DFT results

Q: What does GGA-PBE give for a strontium-on-lanthanum substitution in scheelite LaNbO4 (1 out of 4)?
A: The total spin magnetic moment of the cell is 1 μB and the max. atomic spin moment m_s is 0.071 μB.

In experiments on bulk CuInSe2 (chalcopyrite, I-42d), the band gap is 1.02 eV (approximate).
Task: estimate the GGA-PBE result for a (11-20)-oriented surface of rhombohedral CuInSe2 in R3m (film 6.2 angstroms in thickness).
Answer: calculated E_gap 0.36 eV

In the lab, Sn2S3 (Pnma) shows an electron affinity of 3.56 eV (single crystal, 300 K, XPS and IPES).
Q: What does GGA-PBE give for a (010)-oriented surface of ottemannite Sn2S3 in Pnma (film 5.7 angstroms in thickness)?
A: The CBM depth below vacuum is 4.10 eV.

Task: estimate the GGA-PBE result for a two-dimensional crystal of 1T-HfSe2 in P-3m1 (2 layers thick).
Answer: CBM depth below vacuum 4.99 eV

Task: estimate the DFT-LDA result for B1 HfN.
Answer: DOS within ~0.4 eV of E_F 0.307 states/eV per atom

In the lab, Co (P63/mmc) shows a volume of 11.07 Å³/atom (diffraction).
Q: What does GGA-PBEsol give for hcp Co in P63/mmc?
A: The volume is 10.4 Å³/atom.

Q: What does GGA-PBE give for a (11-20)-oriented surface of hexagonal Co2PBr in P-6m2 (film 4.9 angstroms in thickness) (remark: doubtful: the gap is so narrow that the bands may be crossed or inverted)?
A: The calculated E_gap is 0.02 eV.

Experiment gives InVO4 (Cmcm) a = 5.765, b = 8.542, c = 6.592 Å (diffraction, on the paper's own axes).
Q: What does GGA-PBE give for InVO4 in Cmcm?
A: The a-axis lattice constant is 5.799 angstrom, the b-axis lattice constant is 8.703 angstrom and the unit-cell edge length c is 6.747 angstrom.

Q: What does GGA-PBE give for a (11-20)-oriented surface of rhombohedral Mg4SiGe in R-3m (film 4.5 angstroms in thickness) (remark: doubtful: it includes the strain energy of another functional's geometry)?
A: The E_surf is 0.72 J/m^2.

Q: What does EAM (force field) give for tetragonal Ti2AgCu in P4mm (remark: doubtful: it relaxed to a cell whose proportions differ from the given one's by over 8%)?
A: The elastic constant C44 is 68.48 GPa.

Q: What does EAM (force field) give for a neutral single vacancy (site 2 of 2) in dhcp Al (48-atom supercell, elemental reference states)?
A: The energy of formation is 0.76 eV.

Q: What does GGA-PBE give for a neutral vacancy on the silicon sublattice (next to 2 Ir, 1 Mo, 2 Si and 4 Ti) in monoclinic Ti2MoIrSi4 in Pm (32-atom supercell, elemental reference states)?
A: The energy of formation is 1.05 eV.